Computed values

Li3YSb2 (space group P-3m1, trigonal) was studied in WC, where its volume equals 20.8 Å³/atom.
Heusler ScPd2Sn (space group Fm-3m, cubic) (uniaxial strain ε = +1% along [001]) was studied in r2SCAN, where its volume equals 17.5 Å³/atom. Measurements on unstrained ScPd2Sn (Fm-3m) find a volume of 17.19 Å³/atom (diffraction).
K3AuSeS (space group R3c, rhombohedral) was studied in r2SCAN, where its volume equals 33.2 Å³/atom.
YNiHgGe2 (space group I-4m2, tetragonal) was studied in MACE-MPA-0 (machine-learned potential), where its volume equals 19.4 Å³/atom.
InGa3AlAs2Sb3 (space group Cm, monoclinic) was studied in r2SCAN, where its volume equals 27.4 Å³/atom.
ordered Ge0.25Si0.75 (space group P-6m2, hexagonal) was studied in GFN1-xTB (tight binding), where its volume equals 22.6 Å³/atom.
Hf2SSe2Te (space group P3m1, trigonal) was studied in HSE06+D3(BJ), where its volume equals 24.1 Å³/atom.
HfCl3Br (space group Pmn21, orthorhombic) was studied in optB88-vdW, where its volume equals 30.5 Å³/atom.